Computed values

Within LDA, NaCl (sodium chloride) (uniaxial [001] strain of +1%) is found to have a mean atomic volume of 20.9 Å^3/atom. As measured, unstrained NaCl (Fm-3m) has a volume of 22.43 Å³/atom (298 K, diffraction).
Mo3NbC2N2 in Pm (biaxially strained by -0.8% in the (010) plane) was studied in LDA, where its mean atomic volume equals 10.0 Å^3/atom.
Within rev-vdW-DF2, HfPtSe4 in P21/m is found to have a mean atomic volume of 23.7 Å^3/atom.
KLiTe in P4/nmm (-1% biaxial strain in the (001) plane) was studied in SevenNet-l3i5 (machine-learned potential), where its mean atomic volume equals 30.1 Å^3/atom. Measurements on unstrained KLiTe (P4/nmm) find a volume of 30.12 Å³/atom (diffraction).